{"formula": "CdCl2-type CdBr2", "measured": "band gap = 4.5 eV, band gap = 4.47 eV", "xc": "HSE06", "theoretical direct gap Eg^dir [eV]": 4.20, "theoretical energy gap including spin-orbit interaction [eV]": 3.89, "theoretical direct gap Eg,dir with spin-orbit coupling included [eV]": 4.03}
{"formula": "Rb5LiO2Te", "sg": "P4/mmm, No. 123", "xc": "HSE06", "theoretical direct gap Eg^dir [eV]": 1.95, "theoretical energy gap including spin-orbit interaction [eV]": 1.95, "theoretical direct gap Eg,dir with spin-orbit coupling included [eV]": 1.96}
{"formula": "ScTiS3", "sg": "C2/m, No. 12", "xc": "HSE06", "theoretical direct gap Eg^dir [eV]": 1.16}
{"formula": "orthorhombic perovskite BaZrS3", "measured": "band gap = 1.85 eV (distorted perovskite, ceramic, optical measurement), band gap = 1.78 eV (powder, diffuse reflectance)", "xc": "GW (G0W0 from r2SCAN)", "theoretical direct gap Eg^dir [eV]": 2.07, "spectral weight of the quasiparticle peak at the VBM": 0.75, "Z factor at the conduction band edge": 0.76, "theoretical energy gap including spin-orbit interaction [eV]": 2.02, "theoretical direct gap Eg,dir with spin-orbit coupling included [eV]": 2.02}
{"formula": "CH8BLiN2O", "sg": "C2/c, No. 15", "xc": "r2SCAN+rVV10", "theoretical direct gap Eg^dir [eV]": 6.11}
{"formula": "Sr2NbO3N", "sg": "Cmcm", "xc": "HSE06", "theoretical direct gap Eg^dir [eV]": 1.52, "theoretical energy gap including spin-orbit interaction [eV]": 1.52}
{"formula": "AgCu2TeO6", "sg": "C2/c, No. 15", "xc": "r2SCAN+U", "theoretical direct gap Eg^dir [eV]": 0.66, "theoretical energy gap including spin-orbit interaction [eV]": 0.65}
{"formula": "Cs3Pb2PaO6", "sg": "P-3m1", "xc": "HSE06", "theoretical direct gap Eg^dir [eV]": 3.72, "theoretical energy gap including spin-orbit interaction [eV]": 3.63, "theoretical direct gap Eg,dir with spin-orbit coupling included [eV]": 3.65}
{"formula": "Sr2BiI", "sg": "R-3m", "xc": "HSE06", "theoretical direct gap Eg^dir [eV]": 1.58, "theoretical energy gap including spin-orbit interaction [eV]": 1.03, "theoretical direct gap Eg,dir with spin-orbit coupling included [eV]": 1.06}
{"formula": "double perovskite Bi2FeCrO6", "measured": "Bi2FeCrO6 (phase not stated): band gap = 1.5 eV (solar cell absorber, gap depends on Fe/Cr ordering); Bi2FeCrO6 (alloy, R3c): band gap = 2.7 eV (film, optical transmission)", "xc": "HSE06", "theoretical direct gap Eg^dir [eV]": 2.70, "theoretical energy gap including spin-orbit interaction [eV]": 2.65}
{"formula": "C12H16O3S", "sg": "P21, No. 4", "xc": "HSE06", "theoretical direct gap Eg^dir [eV]": 4.91, "theoretical energy gap including spin-orbit interaction [eV]": 4.91}
{"formula": "Tl2Mg3Br8", "sg": "C2/m", "xc": "HSE06", "theoretical direct gap Eg^dir [eV]": 4.64, "theoretical energy gap including spin-orbit interaction [eV]": 4.24, "theoretical direct gap Eg,dir with spin-orbit coupling included [eV]": 4.24}
{"formula": "Sr3CdBr8", "sg": "C222, No. 21", "xc": "HSE06", "theoretical direct gap Eg^dir [eV]": 4.80, "theoretical energy gap including spin-orbit interaction [eV]": 4.76}
{"formula": "MgSc2Te4", "sg": "Fd-3m, No. 227", "xc": "HSE06", "theoretical direct gap Eg^dir [eV]": 1.13, "theoretical energy gap including spin-orbit interaction [eV]": 0.81, "theoretical direct gap Eg,dir with spin-orbit coupling included [eV]": 0.81}
{"formula": "Cs2KGaF6", "sg": "Fm-3m, No. 225", "xc": "HSE06", "theoretical direct gap Eg^dir [eV]": 8.69, "theoretical energy gap including spin-orbit interaction [eV]": 8.68}
{"formula": "UIrS4", "sg": "P2/m", "xc": "HSE06", "theoretical direct gap Eg^dir [eV]": 1.93}